DFT results

formula & symmetry & system & observed & theory & remark & result \\
\hline
SrAl2PtPb & I4mm & - & - & PBEsol & without LO-TO splitting & top optical phonon 308 cm-1 \\
tetragonal AuRbC$_2$ & P4/mmm, no. 123 & - & - & GW (G₀W₀@r2SCAN) & - & computed band gap 3.7 eV \\
YSc2InN4 & I-4m2 & -0.8% biaxial strain in the (001) plane & - & MACE-MPA-0 (machine-learned potential) & - & energy relative to the unstrained cell 1.878 meV/atom; mean in-plane stress, positive in tension -2.999 GPa \\
cubic YCd$_2$ & Fd-3m, no. 227 & - & - & MACE-MPA-0 (machine-learned potential) & - & shear modulus (Hill average) 25.48 GPa; Young's modulus (Hill average) 63.31 GPa; elastic constant C11 77.97 GPa; elastic constant C12 22.38 GPa; elastic constant C44 24.05 GPa; Poisson's ratio (Hill average) 0.242 \\
tetragonal ZnCu$_2$Sc$_3$ & P4/mmm, no. 123 & +0.5% axial strain in the [110] direction & - & r2SCAN & - & mean transverse strain -0.138 % \\
orthorhombic BFCl$_2$ & Cmcm, no. 63 & - & - & r2SCAN+D3(BJ) & without LO-TO splitting & top optical phonon 1280 cm-1 \\
La2BiSb2 & Immm & - & - & HSE06 & - & lowest optical phonon at the zone centre (negative if imaginary) 57.61 cm⁻¹ \\
tetragonal MgRb$_2$SiSe$_4$ & I-42m, no. 121 & - & - & PBEsol & - & elastic constant C33 73.33 GPa; elastic constant C44 9.56 GPa; Poisson's ratio (Hill average) 0.277; longitudinal speed of sound in a polycrystal 3.134 km/s; transverse speed of sound in a polycrystal 1.741 km/s; elastic Debye temperature 190.6 K \\
cubic CoFeTiSi & F-43m, no. 216 & - & - & PBEsol+DMFT & - & largest lasting moment of a d shell in the paramagnet 0.498 μB; largest instantaneous moment of a d shell 1.691 μB; mass enhancement of the quasiparticles 1.771 \\
tetragonal InScY$_2$N$_4$ & I4/mmm, no. 139 & P = 9 GPa & - & PBEsol & - & volume 13 Å³/atom \\
2H-tungsten disulfide & P6$_3$/mmc, no. 194 & [11-20]–[0001] shear strain: +3.38% & WS2 (layered van der Waals crystal, P63/mmc): band gap = 1.4 eV (300 K, ionic liquid-gated ambipolar transistor transfer curves) & LDA (VWN) & - & computed band gap 1.0 eV \\
cubic WPbO$_3$ & Pm-3m, no. 221 & - & - & HSE06 & - & bulk modulus 223 GPa \\